[HSE06 hybrid DFT] W2VTa [P2/m, No. 10], lattice fixed to that of TaNbW2: computed band gap = 0.0 eV
[rSCAN] PdTe2 [P-3m1, No. 164]: computed band gap = 0.0 eV; vs experimental value: band gap 0 eV (a metal, no gap)
[PBEsol+DMFT] Ni2Sc2Te [P-6m2, No. 187]: computed band gap = 0.0 eV
[AM05] Cu2CdGeTe4 [I-42m], +1.6% uniaxial strain along [001]: computed band gap = 0.0 eV
[WC] ZrSi2 [Cmmm]: computed band gap = 0.0 eV; vs experimental value: ZrSi2 (Cmcm): band gap 0 eV (metallic, no gap)
[vdW-DF-C09] Na2SiP2 [Ibam, No. 72]: computed band gap = 0.8 eV
[GW (G0W0@PBEsol)] MgHgSe2 [C2/m]: computed band gap = 1.8 eV
[mBJ] SnGe2SiO8 [C2/m, No. 12]: computed band gap = 3.8 eV
[AK13] Sn3Rh3Zr3Li2Na [Imm2, No. 44], P = 12 GPa: computed band gap = 1.6 eV
[DD-r²SCANH] TiBaAs2O8 [C2/m, No. 12]: computed band gap = 5.7 eV
[HSE06 hybrid DFT] ZnSiN2 [P3m1, No. 156], P = 6 GPa: computed band gap = 2.2 eV
[HSE06+D3(BJ)] Te2Se [R3m, No. 160], (0001) plane strained biaxially by -3%: computed band gap = 0.7 eV
[HSE06 hybrid DFT] CdLiRbS2 [I-4m2, No. 119]: computed band gap = 3.0 eV
[HSE06 hybrid DFT] CuZn [P-6m2, No. 187]: computed band gap = 0.0 eV; vs experimental value: CuZn (Pm-3m): band gap 0 eV (metallic, no gap)
[HISS+SOC] CdNa2SiSe2Te2 [C2, No. 5], lattice fixed to that of Ag2CdSiSe2Te2: computed band gap = 2.3 eV
[HSEsol] Mo2N [P63/mmc]: computed band gap = 0.0 eV; vs experimental value: Mo2N (phase not stated): band gap 0 eV (a metal, no gap)
[HSE06 hybrid DFT] Hg3NCl3 [Pm]: computed band gap = 1.7 eV
[HISS] Sc2Zn2MgO6 [R3m, No. 160], lattice fixed to that of MgZn2In2O6: computed band gap = 4.9 eV
[DFT-LDA] Zn5Mn [Cmmm, No. 65]: computed band gap = 0.0 eV
[optB88-vdW] 3R-MoSe2, uniaxially strained by -0.8% along [0001]: computed band gap = 0.8 eV; vs experimental value: MoSe2 (R3m): optical gap 1.54 eV (nanostructure, 1 layer, photoluminescence)
[HSE06 hybrid DFT] CdSnS2 [C2/m], -2.4% biaxial strain in the (001) plane: computed band gap = 0.4 eV
[B1WC] ZnHg2Te3 [Imm2, No. 44]: computed band gap = 0.5 eV
[vdW-DF2] BaScCuSe3 [Cmcm]: computed band gap = 0.7 eV
[HSE06 hybrid DFT] CuSr [R-3m, No. 166], uniaxially strained by -3% along [0001]: computed band gap = 0.0 eV